DFT results

Q: What does DFT (HSE06) give for Ni2ScRuO6 [R3] (start: HSE06)?
A: The energy gap E_g of the HSE06 starting point for one-shot GW is 2.22 eV.

Task: estimate the r2SCAN meta-GGA result for Li4Cu4O5 [I4mm] (remark: the magnetic order is undecided).
Answer: largest site-resolved magnetic moment 0.46 Bohr magnetons, magnetisation μ_0M 0.17 T, abs((N_↑ − N_↓)/(N_↑ + N_↓)) at E_F 100 % and energy by which FM order is favored over the best competing order 3 meV per magnetic atom

Q: What does r2SCAN+rVV10 give for Li(NH3)Br [P21/m]?
A: The exfoliation energy per unit area is 16.3 meV/Å², the monolayer ionization potential is 5.41 eV, the 2D magnetization M_2D of a freestanding layer is 0 μB per nm², the computed smallest direct bandgap minus fundamental bandgap of an isolated layer is 0.00 eV and the computed E_g(monolayer) − E_g(bulk) is -0.16 eV.

Q: What does r2SCAN+U fit to orders, Monte Carlo give for AgNiF3 [R-3c]?
A: The antiferromagnetic ordering temperature T_N by total-energy mapping is 143 K.

Task: estimate the r2SCAN meta-GGA result for YPtSb [F-43m].
Answer: ΔE_f -1.4 eV atom⁻¹

Q: What does DFT (PBE) give for KCr2O4 [C2/m]?
A: The net magnetization is 0.0 μB per atom.

Task: estimate the HSE06 hybrid DFT result for Th3Sn2Se8 [R-3m].
Answer: computed E_g 2.4 eV

Q: What does r2SCAN meta-GGA give for Ba2BiF [I4/mmm]?
A: The volume is 34 Å³/atom.

Q: What does r2SCAN meta-GGA give for NbMnGa [P-62m]?
A: The volume is 16 Å³/atom.

Task: estimate the linear response in PBEsol result for full-Heusler LiRhGa2.
Answer: electron-phonon coupling parameter λ_el-ph 0.73
In experiments on it, the electron–phonon coupling constant is 0.52 (polycrystal, by McMillan's formula, inverted McMillan formula from Tc and the Debye temperature).

Q: What does r2SCAN meta-GGA give for LaNiP [P-6m2]?
A: The modulus of elasticity in shear is 54 GPa and the tensile modulus is 139 GPa.

Task: estimate the DFT (PBE) result for pyrite FeS2 [Pa-3].
Answer: mass per unit volume 5.05 g cm⁻³, energy above the lowest-energy combination of other phases 10 meV atom⁻¹ and cohesive energy (E_coh) 4.20 eV atom⁻¹
In the lab, FeS2 (Pa-3) shows a density of 4.9 g/cm³ (pyrite) and a cohesive energy of 3.92 eV per atom (pyrite).

Task: estimate the r2SCAN+rVV10 result for NaCl-type neptunium monoantimonide.
Answer: volume 31 Å³/atom
As measured, NpSb (Fm-3m) has a volume of 30.58 Å³/atom (diffraction).

Task: estimate the DFT (PBE) result for TiNb [Fd-3m].
Answer: modulus of elasticity in shear 22 GPa and tensile modulus 62 GPa
Experiment gives Ti0.5Nb0.5 (alloy, β, Im-3m) a Young's modulus of 85 GPa (polycrystal, annealed 800 °C, water quenched).

Task: estimate the DFT (PBE) result for Zr2CH [P3m1].
Answer: mass per unit volume 6.12 g cm⁻³, energy above the lowest-energy combination of other phases -40 meV atom⁻¹, cohesive energy (E_coh) 6.35 eV atom⁻¹ and D(E_F) 0.62 per eV per atom

Q: What does PBEsol, harmonic give for ThTiAsH [P4/nmm]?
A: The lowest non-acoustic phonon frequency at Γ using the PBEsol functional (negative values denote imaginary modes) is 64 cm⁻¹, the PBEsol wavenumber of the highest mode at q = 0 with no LO-TO correction is 902 cm⁻¹, the min ω_ph(q) over cell-doubling q (PBEsol, < 0 if imaginary) is 37 cm⁻¹, the largest imaginary phonon frequency from PBEsol (shown as negative, 0 if none) is 0 cm⁻¹, the maximum phonon frequency (PBEsol) is 910 cm⁻¹ and the mean vibrational frequency calculated with the PBEsol functional is 347 cm⁻¹.

Q: What does r2SCAN+U give for LiVSiO5 [C2]?
A: The mass per unit volume is 2.92 g cm⁻³.

Q: What does DFT (PBE) give for BaCu2Se2 [I4/mmm]?
A: The mass per unit volume is 6.42 g cm⁻³, the energy above the lowest-energy combination of other phases is 37 meV atom⁻¹ and the cohesive energy (E_coh) is 3.70 eV atom⁻¹.

Task: estimate the r2SCAN meta-GGA result for disodium chromate (Na2CrO4) [Fd-3m].
Answer: mass per unit volume 3.13 g cm⁻³, energy above the lowest-energy combination of other phases 29 meV atom⁻¹ and cohesive energy (E_coh) 4.46 eV atom⁻¹
As measured, Na2CrO4 (Cmcm) has a cohesive energy of 2950.1 kJ/mol (enthalpy of atomisation at 298.15 K). As measured, Na2CrO4 (orthorhombic, Cmcm) has a density of 2.72 g/cm³ (298 K).

Q: What does r2SCAN meta-GGA give for CsLiSO3·2H2O [Cm]?
A: The volume is 13 Å³/atom.
Experiment gives it a volume of 12.84 Å³/atom (diffraction).

Q: What does DFT (PBE) give for ErCo4B4 [P42/nmc]?
A: The mass per unit volume is 8.56 g cm⁻³, the energy above the lowest-energy combination of other phases is 6 meV atom⁻¹ and the D(E_F) is 0.65 per eV per atom.

Task: estimate the r2SCAN meta-GGA result for Li2ZnB2O5 [P1].
Answer: net magnetization 0.0 μB per atom

Task: estimate the r2SCAN meta-GGA result for HfOsAl [Pnma].
Answer: net magnetization 0.0 μB per atom

Task: estimate the DFT (PBE) result for Rh3Te4 [C2/m].
Answer: ΔE_f -0.4 eV atom⁻¹

Q: What does DFT (PBE) give for PdRuF8 [Imm2]?
A: The volume is 14 Å³/atom.

Q: What does the learned potential PET-MAD, at its own relaxed structure and not DFT's give for AgSe2O5 [C2/c]?
A: The equilibrium volume predicted by a machine-learned interatomic potential is 15.68 Å³/atom, the MLFF-predicted E_form after MLFF relaxation is -0.607 eV atom⁻¹ and the MLIP energy above competing phases (MLIP-relaxed structures) is 23 meV atom⁻¹.

Task: estimate the HSE06 hybrid DFT result for Tl2Hf(BO3)2 [R-3m].
Answer: computed E_g 4.5 eV

Task: estimate the r2SCAN meta-GGA result for PbGd2Se4 [I-42d].
Answer: volume 25 Å³/atom

Q: What does DFT (PBE) give for Rb2CuTaSe4 [Fddd]?
A: The volume is 33 Å³/atom.
As measured, Rb2CuTaSe4 (Fddd) has a volume of 31.01 Å³/atom (diffraction).

Task: estimate the a Pourbaix diagram (r2SCAN+D4, with tabulated energies of ions and oxides) result for RhSbSe [P213].
Answer: highest atomic fraction in aqueous or gaseous species (excluding O and H atoms) at pH 7 over the potential range −0.7 to 0.7 V 33 %, Pilling–Bedworth ratio for the O-containing solids formed at the material's least stable point from −0.7 to 0.7 V at pH 7 1.1 and worst-case Pourbaix instability (pH = 7, E = −0.7 to 0.7 V) 0.36 eV atom⁻¹

Task: estimate the r2SCAN meta-GGA result for Ca5Mn2O8 [Immm].
Answer: largest site-resolved magnetic moment 4.28 Bohr magnetons, magnetisation μ_0M 0.00 T and energy by which FM order is favored over the best competing order -3 meV per magnetic atom

Q: What does r2SCAN meta-GGA give for AcMgAgP2 [P3m1]?
A: The ΔE_f is -1.0 eV atom⁻¹.